Computed values

Q: What does HSE give for trigonal Ge2HgS2Te [P-3m1, no. 164] (remark: doubtful)?
A: The calculated bandgap is 0.42 eV.

Task: estimate the DD-r2SCANH result for orthorhombic PbB2O4 [Cccm, no. 66].
Answer: calculated bandgap 4.53 eV

Task: estimate the WC result for rock-salt RbF [Fm-3m] (-1% uniaxial strain along [001]).
Answer: calculated bandgap 5.73 eV
Experiment gives unstrained RbF (cubic NaCl, Fm-3m) a band gap of 10.0 eV.

Task: estimate the HSE result for K2LiSb [Cmcm].
Answer: calculated bandgap 1.35 eV

Task: estimate the HSE result for cubic ZrPt2In [Pm-3m, no. 221].
Answer: calculated bandgap 0.00 eV

Task: estimate the HSE result for trigonal LaAg3Sb2 [P-3m1, no. 164].
Answer: calculated bandgap 0.15 eV

Task: estimate the GGA-PBEsol result for ZnSe [P42/mnm] (-0.75% biaxial strain in the (100) plane).
Answer: calculated bandgap 1.41 eV
In the lab, unstrained ZnSe (F-43m) shows a band gap of 2.6 eV (0 K).

Q: What does r2SCAN+D3(BJ)-ATM give for trigonal Cd3Zn5S6Te2 [P3m1, no. 156] (+1.6% biaxial strain in (0001), no Poisson relaxation)?
A: The calculated bandgap is 0.69 eV.

Task: estimate the PBEsol+DMFT result for hexagonal Sc3CoGa3Ge2 [P-62m, no. 189] (-1.5% [1-100] uniaxial strain).
Answer: calculated bandgap 0.00 eV

Task: estimate the DD-r2SCANH result for triclinic C18H10Cl2O2S2 [P-1, no. 2].
Answer: calculated bandgap 2.91 eV
In the lab, it shows an optical gap of 2.08 eV (295 K, optical spectroscopy).

Q: What does GGA-PBEsol give for hexagonal TiWIr6 [P-6m2, no. 187]?
A: The calculated bandgap is 0.00 eV.

Task: estimate the rSCAN result for trigonal Li2SnF6 [P-31m, no. 162].
Answer: calculated bandgap 6.26 eV

Q: What does PBEsol+D3(BJ) give for NaAuC2 [P4/mmm] (+2% biaxial strain in the (001) plane)?
A: The calculated bandgap is 1.41 eV.

Q: What does r²SCAN give for monoclinic PbSn2Se3 [P21/m, no. 11]?
A: The calculated bandgap is 0.00 eV.

Q: What does N12-SX give for tetragonal Mg4CuGa [I422, no. 97] (biaxially strained by +2.4% in the (110) plane)?
A: The calculated bandgap is 0.00 eV.

Task: estimate the r2SCAN+D3(BJ) result for trigonal PoPBr [P3m1, no. 156].
Answer: calculated bandgap 0.48 eV